| crystal | symmetry | system | method | remark | result | experiment |
|---|---|---|---|---|---|---|
| Ti5S4Se6 | Cm | Cm site ordering, fraction of unlike pairs = 50% | r2SCAN+D3(BJ) | - | formation energy -1.41 eV/atom | - |
| InAlSbAs | P3m1 | - | SevenNet-0 (machine-learned potential) | - | shear modulus (Hill average) 17.14 GPa; Young's modulus (Hill average) 45.96 GPa; elastic constant C11 68.05 GPa; elastic constant C12 36.91 GPa; elastic constant C13 35.04 GPa; elastic constant C33 85.64 GPa | - |
| CuSi | Immm | - | RPA@r2SCAN | - | formation energy 0.12 eV/atom | - |
| CGe13Si2 | P3m1 | - | PET-OMAD-S (machine-learned potential) | - | shear modulus (Hill average) 42.39 GPa; Young's modulus (Hill average) 106.5 GPa; elastic constant C11 129.9 GPa; elastic constant C12 47.63 GPa; elastic constant C13 35.78 GPa; elastic constant C33 158.0 GPa | - |
| La4Ni6Au2SiGe7 | I-42m | +2% biaxial strain parallel to (001), zero out-of-plane strain | r2SCAN+rVV10 | - | calculated band gap 0.00 eV | - |
| copper indium ditelluride | Pmn21 | - | PET-MAD-S 1.6 (machine-learned potential) | - | volume 30.4 Å³/atom | CuInTe2 (I-42d): volume 29.33 Å³/atom (diffraction) |
| La2CrCo3P4 | P-4m2 | - | PBEsol | - | formation energy -0.99 eV/atom | - |
| Sr2Ta2O7 | Cmc21 | -1.5% uniaxial strain along [010] | HSE06 | - | calculated band gap 4.49 eV | unstrained Sr2Ta2O7 (Cmcm): band gap 4.6 eV |
| C2I4O2Pt2 | C2/c | under 1 GPa pressure | rVV10 | doubtful | electron effective mass 1.58 m_e | - |
| wolframite-type magnesium tungsten oxide | - | - | r2SCAN+rVV10 | doubtful | hole mass (harmonic mean over directions) 3.850 m_e | - |
| Cu2Ag | C2/m | - | PBEsol | - | formation energy 0.07 eV/atom | - |
| LiMnAu4Zn2 | P4/mmm | lattice fixed to that of MnFeAu4Zn2 | r2SCAN | - | density of states within about 0.2 eV of the Fermi level 0.292 states/eV per atom; spin polarisation near the Fermi level -15.34 %; largest spin moment on one atom 4.179 μB | - |
| LiAgIn2Se4 | I-4 | - | HSE06 | - | volume 27.3 Å³/atom | - |
| FeTeCl7 | P1 | under 8 GPa pressure | r2SCAN+D3(BJ) | - | magnetic moment 0.56 μB/atom | - |
| CaAl2 | R-3m | - | TM | doubtful: it relaxed to a cell whose proportions differ from the given one's by over 8% | volume 23.1 Å³/atom | CaAl2 (Fd-3m): volume 21.49 Å³/atom (diffraction) |
| FeSi | P63/mmc | started as NiAs type | PBEsol | doubtful | largest spin moment on one atom 0.343 μB | - |